Simulation summary

crystal & symmetry & system & observed & functional & result \\
\hline
AgSn2 & I4/mcm & - & - & GGA-PBEsol & mean atomic volume 23.0 Å3/atom \\
Al3N7Sc4 & R3m & - & - & GGA-PBEsol & lowest q = 0 optical phonon frequency ν_opt (minus sign if imaginary) 98.63 cm^-1 \\
MoNbSSe3 & P3m1 & - & - & DFT-LDA & average DOS within approximately ±0.2 eV of the Fermi level 0.472 states/eV per atom \\
Ag2AuMnS4 & I-42m & - & - & r²SCAN & average DOS within approximately ±0.4 eV of the Fermi level 0.496 states/eV per atom; spin polarisation of the electronic states near the Fermi level 46.95 %; max. Γ phonon freq. (computed cell) 357.2 cm^-1; largest single-site spin moment (m_max) 3.057 μ_B \\
zirconium disulfide (ZrS2) & R-3m & - & - & rVV10 & lowest q = 0 optical phonon frequency ν_opt (minus sign if imaginary) 19.98 cm^-1 \\
AgBSSe & Cc & - & - & DFT-LDA & ΔE_f -0.15 eV per atom \\
AgNCO & Cmcm & +1.6% biaxial strain in the (010) plane & - & r²SCAN+D3(BJ) & mean atomic volume 15.0 Å3/atom \\
CsKLa2O4 & P-6m2 & - & - & GGA-PBEsol & electron effective mass 0.64 mₑ \\
Hg3TeS2 & C2 & - & - & optB88-vdW & hole effective mass (harmonic mean over directions) 1.146 mₑ \\
PdAgC2 & P63/mmc & - & - & MS1 & mean atomic volume 12.6 Å3/atom \\
Ba4O5Pb & I4 & +1% biaxial strain in the (001) plane & - & PET-OMat-S (machine-learned potential) & energy difference ΔE with respect to the unstrained lattice 1.674 meV per atom; half-trace of the in-plane stress tensor (compression negative) 1.210 GPa \\
GaGeTa2 & R3m & - & - & r²SCAN+rVV10 & average DOS within approximately ±0.2 eV of the Fermi level 0.564 states/eV per atom; mean Fermi speed 5.447 10⁵ m/s \\
MoCu2 & C2/c & - & - & GGA-PBEsol & density 9.646 g cm⁻³; mean distance to the closest neighbouring atom 2.458 Å; cell length a 7.660 Å; b lattice parameter 4.692 Å; c-axis lattice parameter 4.627 Å; angle β between the conventional lattice vectors a and c 112.6 deg \\
AgGaSTe & I212121 & - & - & HSE & theoretical band gap 1.55 eV \\
ScAuSe2 & P-3m1 & - & - & HSE & theoretical band gap 1.01 eV \\
silicon (Si) & P21/m & at 4 GPa & Si (Fd-3m) at ambient pressure: volume = 20.02 Å³/atom (298 K, diffraction) & GGA-PBEsol & mean atomic volume 19.7 Å3/atom \\